Simulation summary

| crystal | symmetry | system | method | result | experiment |
|---|---|---|---|---|---|
| RuBe4 | I4/m | - | r2SCAN meta-GGA | heat of formation -0.21 eV per atom | - |
| Mn₃Si | #82 | - | r2SCAN meta-GGA | atomic volume 13.7 Å³/atom | Mn3Si (Fm-3m): volume = 11.71 Å³/atom (diffraction) |
| La₂GeCl₂ | #166 | temperature: 300 | derived from AMSET without the carriers' screening of phonons (r2SCAN's bands fitted to HSE06's, with spin-orbit coupling), and from the phonons' Boltzmann equation (r2SCAN+rVV10) | peak p-type ZT at 900 K with the lattice thermal conductivity scaled from 300 K 0.69 | - |
| LiHgCl3 | Pnma | - | r2SCAN+rVV10 | magnetic moment 0.00 μ_B/atom | - |
| ThSc₄ | #65 | (120) facet | r2SCAN meta-GGA | E_vac − E_F 3.44 eV | - |
| La₄CoSn | #12 | - | DFT (PBEsol) | magnetic moment 0.00 μ_B/atom | - |
| CuAlTe₂ | #122 | - | HSE06 hybrid DFT | magnetic moment 0.00 μ_B/atom | - |
| Y₃Rh | #62 | (010) facet | r2SCAN meta-GGA | surface formation energy 1.04 J m-2 | - |
| LiNiAsO4 | Imma | - | r2SCAN+U | maximum local moment m_max 1.70 Bohr magnetons; net magnetization 0.00 T; energy of the lowest non-ferromagnetic order relative to the ferromagnetic state -11 meV per magnetic atom | - |
| SrPbO₂ | #14 | temperature: 300 | r2SCAN+rVV10 | r2SCAN Boltzmann-transport lattice thermal conductivity κ_l along the best-conducting direction at 300 K 2.53 W/(m K); directionally averaged lattice thermal conductivity κ_l at 300 K for a monoisotopic composition (Peierls–Boltzmann equation, r2SCAN) 2.03 W/(m K); 4ph scattering rate Γ_4ph normalised by the total rate for heat-carrying modes at 300 K (BTE with r2SCAN force constants) 10.7 %; mean free path above which phonons carry half of the heat at 300 K (Boltzmann transport, r²SCAN) 23.6 nm | - |
| InAl₂N₃ | #186 | - | DD-RSH-CAM with spin-orbit coupling | calculated electronic band gap 2.93 eV | - |
| TiTc₂Bi | #225 | - | r2SCAN meta-GGA | density ρ 11.40 g/cm3; decomposition energy (negative if stable) 316 meV atom⁻¹; density of states at the Fermi energy 0.59 per eV per atom | - |